First-principles data

tetragonal Ni2CuSn (I-4m2) | PET-OMat-S (machine-learned potential) | volume per atom 13.4 A^3/atom [measured: Ni2CuSn (Fm-3m): volume 13.05 Å³/atom (diffraction)]
tetragonal MgLi2TiSe4 (I-4) | HSE06 | orientationally averaged effective hole mass (harmonic average) 1.134 m_e
cubic PtPdAl2 (Fm-3m) | SevenNet-l3i5 (machine-learned potential) | formation enthalpy -0.94 eV per atom
tetragonal Ti2Au4Ni2B (I4/mmm) | r2SCAN+rVV10 | volume per atom 14.6 A^3/atom
cubic MgTaRu2 (Fm-3m) | WC | electronic density of states near the Fermi level (within about 0.2 eV) 0.755 states/eV per atom | mean Fermi speed 4.071 10⁵ m/s
monoclinic In2SnI4 (C2/m), at 1 GPa | PBEsol (remark: doubtful) | theoretical Eg 0.46 eV
rhombohedral FeZn5 (R32) | PBEsol (remark: not the ground state; without LO-TO splitting) | highest Γ-point phonon frequency 236 cm-1
Ti2GaAl (Fm-3m) | HSE06 (remark: without LO-TO splitting) | highest Γ-point phonon frequency 302 cm-1
HfSnGe2O8 (Cm) | PBEsol | transverse wave speed cT in a polycrystalline solid 3.099 km s⁻¹ | θD from the mean sound velocity 450.7 K
rhombohedral CdZn3Te4 (R3m) | bond-order (force field) | volume per atom 28.9 A^3/atom
trigonal HfTiGaC (P-3m1) | PBEsol+DMFT | maximum PM-phase persistent d-shell moment 0.084 Bohr magnetons | maximum short-time (τ = 0) d-shell moment 1.550 Bohr magnetons | mass enhancement m*/m 1.067
HgMg3Se3Te (P3m1), -2.4% biaxial strain in the (11-20) plane | HSE06 | relative change in the (11-20) interplanar spacing 2.605 %
NaZn2AlTe4 (I-42m) | r²SCAN | volume per atom 31.3 A^3/atom
orthorhombic LaCuGa (Imm2) | PET-OMat-S (machine-learned potential) | bulk modulus 59 GPa
Fr2KIBr2 (C2/m) | PET-MAD-S 1.6 (machine-learned potential) | volume per atom 49.0 A^3/atom
tetragonal RbHI2 (I4/mcm) | DD-r2SCANH | theoretical Eg (direct) 6.145 eV